DFT results

Crystal	Symmetry	Case	Functional	Remark	Atomic volume [Å3/atom]	expt.
Zn2HfSnO6	R3	-	WC	-	11.5	-
In	Pm-3m	-	PBEsol	-	27.5	In (I4/mmm): volume = 26.02 Å³/atom (diffraction)
nickelous bromide (NiBr2)	P42/mnm, #136	-	vdW-DF-C09	doubtful	20.4	NiBr2 (R-3m): volume = 24.21 Å³/atom (diffraction)
TiVCN	R3m, #160	-	PBEsol	-	9.1	-
NiFe	Pm-3m, #221	-	SevenNet-0 (machine-learned potential)	-	11.5	NiFe (P4/mmm): volume = 11.49 Å³/atom (diffraction)
Ta5MoC6	C2/m, #12	-	PBEsol	-	10.8	-
mercury(II) sulfide (HgS)	P3121, #152	under 2 GPa	PBEsol	-	20.0	HgS (P3221) at ambient pressure: volume = 23.55 Å³/atom (diffraction)
ordered GaTe0.5Se0.25S0.25	Pm, #6	-	PBE+D3(BJ)	-	26.5	-
TiReS2Te2	P-6m2, #187	under 1 GPa	rev-vdW-DF2	-	21.5	-
Sr3HfSn2O9	P4/mmm	-	r2SCAN	-	13.6	-
Bi2OSe2	P4/nmm, #129	-	PET-OMat-S+D3(BJ) (machine-learned potential)	-	23.8	-
ordered Sn0.5Ge0.5	R-3m, #166	-	LDA	-	27.5	-
ordered W0.375Mo0.625N	P3m1, #156	+2% (0001) biaxial strain	PBE	-	10.5	-
InSn	P63/mmc	-	r2SCAN	-	29.0	-
strontium tin oxide (SrSnO3)	R-3, #148	-	LAK	-	15.0	SrSnO3 (Pnma): volume = 13.13 Å³/atom (diffraction)
CsCl-type HfRu	-	-	PW91	-	17.1	volume = 16.90 Å³/atom (diffraction)
NaNO2	Imm2	-	r2SCAN	-	12.8	volume = 13.00 Å³/atom (30 K, diffraction)
chromium(III) vanadate (CrVO4)	P-421m, #113	-2.4% (100) biaxial strain	PET-OMat-S (machine-learned potential)	-	10.1	unstrained CrVO4 (Cmcm): volume = 11.38 Å³/atom (diffraction)
V2Cr2O3F9	C2	-	PBE+U	-	12.9	-
ZrO2	Pnma	-	rigid-ion Morse (force field)	-	22.0	ZrO2 (P21/c): volume = 11.72 Å³/atom (diffraction)
Sb2Se3	Pnma	-4.5% uniaxial strain along [001]	PBE+D3(BJ)	-	26.0	unstrained Sb2Se3 (Pnma): volume = 26.92 Å³/atom (diffraction)
TiNb	Pmm2	-	BLYP	-	18.4	-
BaHgTe2	R-3m, #166	-	MACE-MPA-0 (machine-learned potential)	-	36.3	-
lanthanum yttriate (LaYO3)	P3m1, #156	-	r2SCAN	-	15.0	-
Pb2CuZnO4	P4/mmm, #123	-	r2SCAN	-	15.8	-
BaPbHf2O6	P4/mmm	-1.5% biaxial strain in the (001) plane	PBEsol	-	13.8	-
MnFeNi2	Pmmm, #47	-3.6% (001) biaxial strain	SevenNet-l3i5 (machine-learned potential)	-	10.8	-
Cd2SnZnO4	Pm, #6	+2.4% (001) biaxial strain	r2SCAN+D3(BJ)	-	14.8	-
Y2InGaO6	P-6m2	-	LDA	-	12.9	-
CoAu2Cu	C2/m	-1% biaxial strain in the (100) plane	SevenNet-0 (machine-learned potential)	-	15.1	-
fluorite hafnium(IV) oxide	-	-	LDA	-	10.3	volume = 11.15 Å³/atom (diffraction)
HfSn2	P6222	-1.2% biaxial strain in the (0001) plane	PBEsol	-	21.4	-